{"formula": "Sn₂Si₃Ge₅", "sg": "C2", "case": "uniaxial strain ε = -2% along [100]", "xc": "GFN1-xTB (tight binding)", "V/N [Å^3/atom]": 24.5}
{"formula": "Be₃MnAu₃Hg", "sg": "R3", "case": "+3% equibiaxial strain in (0001)", "xc": "PBEsol", "near-Fermi-level density of states (DOS, window half-width ≈ 0.4 eV) [states/eV per atom]": 0.368, "highest spin magnetic moment among all atomic sites [Bohr magnetons]": 3.719, "average in-plane normal stress (+ tensile, − compressive) [GPa]": 5.225}
{"formula": "In₅ScN₆", "sg": "P31m", "xc": "PBEsol", "Hill-averaged shear modulus G_H [GPa]": 50.41, "E_VRH [GPa]": 134.8, "stiffness matrix element C11 [GPa]": 212.2, "stiffness matrix element C12 [GPa]": 111.7, "stiffness matrix element C13 [GPa]": 97.09}
{"formula": "defect chalcopyrite ZnIn₂Se₄", "case": "+2% equibiaxial strain in (001)", "xc": "PET-OMAD-S (machine-learned potential)", "V/N [Å^3/atom]": 26.9, "measured": "unstrained ZnIn2Se4 (I-4): volume = 26.60 Å³/atom (diffraction)"}